Calculations on gold(I) bromide (P42/ncm) with PET-OMAD-S+D3(BJ) (machine-learned potential) yield a volume of 24.5 Å^3/atom. When AuBr (P42/ncm) is measured, the volume is 28.02 Å³/atom (diffraction). With PBE, we obtain for AgMg (R-3m) an electronic density of states near the Fermi level (within about 0.4 eV) of 0.295 states/eV per atom, a direction-averaged Drude plasma frequency of 8.422 eV, a ħω_p,ab of 8.457 eV, a c-axis unscreened plasma energy of 8.351 eV, a directionally averaged resistivity–mean free path product of 9.299 10⁻¹⁶ Ω m² and an in-plane ρλ product of 9.204 10⁻¹⁶ Ω m². With AM05, we obtain for Al3Ga3As2P4 (Cm) (remark: doubtful) an effective mass of electrons of 0.35 m_e. Calculations on the (110) facet of VTa2 (I4/mmm) (9.0 Å film) with PBE yield an electronic density of states near the Fermi level (within about 0.2 eV) of 1.422 states/eV per atom. Calculations on potassium hexafluoroarsenate (R-3) with r2SCAN yield an E_form of -2.64 eV atom⁻¹. With PBEsol, we obtain for hcp technetium (P63/mmc) (remark: doubtful) an average v_F of 5.174 10⁵ m/s. Calculations on the (001) facet of MnP-type platinum monogermanide (12.2 Å film) with PBEsol yield a workfunction of 4.65 eV. Calculations on HfTi3 (Imm2) with PBEsol yield an average distance between Ti and its 12 nearest neighbours of 2.937 Å. Calculations on a Zn_Al center in aluminum tantalate (Cmmm) (1 in 4) with SevenNet-0 (machine-learned potential) yield an energy of substitution of 5.41 eV. Calculations on a Si_Ga center in ordered Ga0.4Al0.6Sb (C2) (1 in 6) with r2SCAN (remark: doubtful) yield an energy of substitution of 1.67 eV. With LDA, we obtain for AlIn2P3 (P3m1) a computed maximum gap around the Fermi energy of 1.056 eV and a computed HOMO-LUMO gap of 1.056 eV. Calculations on NbZrHfGeO8 (P222) with revTPSS (remark: doubtful: it includes the strain energy of another functional's geometry) yield a mixing enthalpy with respect to P422 HfZrNb2O8 and P422 HfZrGe2O8 of -39.11 meV per atom. Calculations on Ti2TaHfO8 (Cmm2) with PBE yield a maximum atom-resolved spin moment of 0.473 μB. With PBE, we obtain for Ga substituting for Al (next to 5 Al and 7 Cu) in Cu3Al4 (C2/m) (1 in 20) an energy of substitution of 0.19 eV. With PBE+D3, we obtain for Lu2InAl2As (Amm2) (remark: doubtful: it includes the strain energy of another functional's geometry) an E_form of -0.54 eV atom⁻¹. With r2SCAN, we obtain for a neutral As-on-Pd antisite in BaPd2As2 (P4/mmm) (30-atom cell) a mean radial shift ⟨Δr⟩ of the defect's first neighbours (negative if inward) of 0.173 Å and a maximum host-atom displacement of 0.177 Å. Calculations on a neutral B vacancy (4-fold site) in α-BiB3O6 (C2) (30-atom cell) with r2SCAN yield a cell spin magnetic moment of 3 μB and a maximum atom-resolved spin moment of 0.703 μB. With LDA, we obtain for a V_Bi⁰ center (site 2 of 2) in Bi2Sb4Te9 (P1) (30-atom cell, from the pure elements) (remark: doubtful: it includes the strain energy of another functional's geometry) a formation enthalpy of 2.10 eV. With r2SCAN, we obtain for the (010) facet of PtTiSi2 (Pmn21) (5.5 Å film) an electronic density of states near the Fermi level (within about 0.2 eV) of 0.601 states/eV per atom. With optB88-vdW, we obtain for Hf3As2S3 (P-62m) an E_form of -1.27 eV atom⁻¹. With HSE06, we obtain for Sr2H3I (P-3m1) a computed minimum direct band gap of 3.552 eV. With SevenNet-l3i5 (machine-learned potential), we obtain for a freestanding sheet of lanthanum tritelluride (Cmcm) (1 layer) (remark: doubtful: it includes the strain energy of another functional's geometry) an E_form of -1.09 eV atom⁻¹. Calculations on perovskite potassium zinc fluoride with PET-MAD-S 1.6 (machine-learned potential) yield a volume of 13.2 Å^3/atom. In experiments on it, the volume is 13.29 Å³/atom (diffraction). With PBEsol, we obtain for the (110) facet of rock salt magnesium sulfide (3.7 Å film) an electron affinity χ of 3.34 eV. With PBE, we obtain for a (110)-oriented film of cobalt (about 9 Å thick, with Pd for the outermost Co) an electronic density of states near the Fermi level (within about 0.2 eV) of 1.076 states/eV per atom, a spin polarisation of the electronic states near the Fermi level of -68.16 % and a maximum atom-resolved spin moment of 1.815 μB. Calculations on SnCo2V (Fm-3m) with PBE yield a maximum atom-resolved spin moment of 1.114 μB. Calculations on a Si_N center (site 1 of 6) in AlIn5N6 (P3m1) (1 in 18) with PBE (remark: doubtful: the moment doesn't fit the electron count, so bands are partly filled on this k-mesh) yield a cell spin magnetic moment of 0.625 μB and a maximum atom-resolved spin moment of 0.109 μB. Calculations on a W_Mo center in MoTaS2Se2 (P-6m2) (1 in 4) with LDA (remark: doubtful: it includes the strain energy of another functional's geometry) yield an energy of substitution of 0.23 eV. Calculations on the (110) facet of ordered RuGa0.5Al0.5 (P4/mmm) (8.4 Å film) with WC (remark: doubtful: it includes the strain energy of another functional's geometry) yield a surface energy γ of 2.19 J/m2. With r2SCAN, we obtain for GaAlLa2O6 (R-3) a volume of 11.3 Å^3/atom. With PBE, we obtain for the (11-20) facet of ordered In0.5Ga0.5N (R3m) (10.2 Å film) a surface energy γ of 1.22 J/m2. Calculations on In4GaAlP6 (P1) with r2SCAN yield a computed maximum gap around the Fermi energy of 1.493 eV and a computed HOMO-LUMO gap of 1.493 eV.